compound, space group, system, functional, atomic volume [Å³ per atom], lab value
BiO2, #15, -, HSE06, 15, volume 13.98 Å³/atom (diffraction)
KSbS2, #15, +1.5% axial strain in the [010] direction, r2SCAN, 30, -
Ti2Te, #194, -, HISS, 19, -
Ti3Sn, Pm-3m, -, PBEsol+SOC, 17, -
zinc-blende AlP, F-43m, +0.5% biaxial strain in the (110) plane, WC, 21, -
CeMg2Si2-type BaPd2As2, -, -, PBEsol, 21, -
Li2GeMoN4, #82, under biaxial strain of -1% in the (001) plane, PET-OMAD-S (machine-learned potential), 12, -
ScTaO4, #119, -0.75% axial strain in the [001] direction, PBEsol, 13, -
GeSbSe3, #148, -, r²SCAN+rVV10, 27, -
TaTi2W2Mo, #38, -, PBEsol, 16, -
Y6N3S2O, #12, -, r2SCAN, 17, -
LaRh2B2O, #139, -, HSE06, 12, -
CuGaSTe, #24, -, r2SCAN, 23, -
LaRh2B2C, I4/mmm, -, r2SCAN, 13, -
AuCu2SiS4, #121, -, r2SCAN, 19, -
B3P2Bi, #156, -, PET-OMAD-S (machine-learned potential), 14, -
CaCd2ZnTe4, R3m, -, BEEF-vdW, 37, -
PtIrNi2Si2, #156, -, PBEsol, 13, -
NbMoPd, #129, -, HSE06, 16, -
Ta2WN3, #155, -, TPSS, 11, -
wolframite-type ZnMoO4, -, -1.5% axial strain in the [001] direction, r2SCAN, 11, unstrained ZnMoO4 (P-1): volume 14.27 Å³/atom (diffraction)
Sr2ZrPbO6, #6, -, r2SCAN, 19, -
Sc4BS3, #65, -, r²SCAN+rVV10, 17, -
AgSbSn, #107, -, r2SCAN, 24, -